When NaPdGa6 in P4/mmm, #123 is calculated with MACE-MPA-0 (machine-learned potential), the lowest optical phonon frequency at Γ (imaginary shown as negative) is 43.65 cm⁻¹.
When arsenopyrite (iron sulfarsenide) (+4.5% shear, axes [100] and [010]) is calculated with HSE06 (remark: doubtful: the step to a band edge, which was taken from another method's bands, may not hold here), the computed electronic band gap is 1.52 eV. When unstrained FeAsS (P21/c) is measured, the band gap is 0.78 eV.
When GaAlO3 in R32 (-1% biaxial strain in the (0001) plane) is calculated with GGA-PBEsol, the length of lattice vector a is 4.847 Å, the lattice parameter c is 13.32 Å, the crystal density is 5.318 g/cc, the mean nearest-neighbor separation is 1.888 Å, the minimum first-shell distance around Al is 1.865 Å and the longest Al–X distance (X = first-shell neighbor) is 1.975 Å.
We ran MACE-MPA-0 (machine-learned potential) on Li2Zn2AlSb in R3m, #160 and found that its lowest optical phonon frequency at Γ (imaginary shown as negative) is -36.60 cm⁻¹.
We ran PET-OMat-S (machine-learned potential) on Hf2NbCN2 in Imm2, #44 (remark: without LO-TO splitting) and found that its highest-frequency Γ mode without LO–TO splitting is 623 cm⁻¹.
When HfZrSe4 in P-3m1, #164 is calculated with PET-OMAD-S+D3(BJ) (machine-learned potential) (remark: without LO-TO splitting), the highest-frequency Γ mode without LO–TO splitting is 271 cm⁻¹.
When GaAlB2N4 in P3m1, #156 is calculated with SevenNet-0 (machine-learned potential), the V/N is 8.5 Å³/atom.
We ran WC on Mn3AuZn2 in Cmmm (-1.6% uniaxial strain along [001]) and found that its net spin moment is 1.63 μB/atom.
We ran LDA on SnGe7C4 in Cm, #8 and found that its V/N is 15.3 Å³/atom.
We ran GGA-PBEsol on CuAu-ordered Ga2PAs in P-4m2, #115 (+1% strain along [001], no Poisson relaxation) (remark: doubtful) and found that its static dielectric constant ε0 is 14.5.
We ran PET-OMAD-S+D3(BJ) (machine-learned potential) on PbCdI4 in P3m1 (+3.6% biaxial strain in the (0001) plane, other dimensions held) (remark: without LO-TO splitting) and found that its highest-frequency Γ mode without LO–TO splitting is 128 cm⁻¹.
When TaNbCN in Pmm2 (+1.2% biaxial strain in the (010) plane) is calculated with GGA-PBEsol (remark: without LO-TO splitting), the highest-frequency Γ mode without LO–TO splitting is 619 cm⁻¹.
We ran GGA-PBEsol on NaMg14Nb in P-6m2 and found that its V/N is 22.1 Å³/atom.
When Cu6GaBi in P-6m2 (+1% biaxial strain in the (0001) plane) is calculated with GGA-PBE, the out-of-plane strain ε⊥ for the (0001) orientation is -1.037 %.
We ran GGA-PBEsol on Cu2CdSnO4 in P-3m1 (at 10 GPa) and found that its volumetric change is -8.336 %.
When Hf2V2GeSi in P4mm, #99 is calculated with GGA-PBEsol, the length of lattice vector a is 3.640 Å, the lattice parameter c is 7.156 Å, the crystal density is 9.800 g/cc and the mean nearest-neighbor separation is 2.588 Å.
We ran GGA-PBEsol on Al4PAs3 in P-43m, #215 (uniaxial strain ε = -2% along [001]) and found that its lowest optical phonon frequency at Γ (imaginary shown as negative) is 92.27 cm⁻¹.
We ran GGA-PBE on ScTiC2 in R-3m, #166 (uniaxial strain ε = +2% along [0001]) and found that its V/N is 11.5 Å³/atom.
We ran r²SCAN+D4 on low-temperature trilithium arsenate (biaxially strained by +1.5% in the (001) plane) (remark: doubtful) and found that its harmonic average of the effective mass of holes over crystal directions is 2.977 m0.
We ran GGA-PBEsol on HfZrO4 in P-4m2 (-3% uniaxial strain along [001]) and found that its average transverse strain is 0.358 %.
When InSc2N3 in C2/m, #12 is calculated with GGA-PBE, the V/N is 14.0 Å³/atom.
We ran r²SCAN on Na6ZnSn2 in C2/m, #12 and found that its length of lattice vector a is 10.00 Å, its lattice constant b is 5.442 Å, its lattice parameter c is 9.287 Å, its crystal density is 2.925 g/cc, its mean nearest-neighbor separation is 2.963 Å and its interaxial angle β in the conventional cell is 98.00 deg. Experimentally, Na6ZnSn2 (C2/m) has a = 10.077, b = 5.473, c = 9.316 Å (single crystal, 293 K, single-crystal X-ray diffraction, on the paper's own axes).
When HfNbW2Mo2 in Imm2 (on the lattice of HfZrW2Mo2) is calculated with GGA-PBEsol, the density of electronic states g(E) within roughly 0.2 eV on either side of the Fermi level is 0.565 states/eV per atom.
We ran GGA-PBEsol on MgZnO2 in Pm, #6 (biaxially strained by +2% in the (010) plane) and found that its me* is 0.25 m0.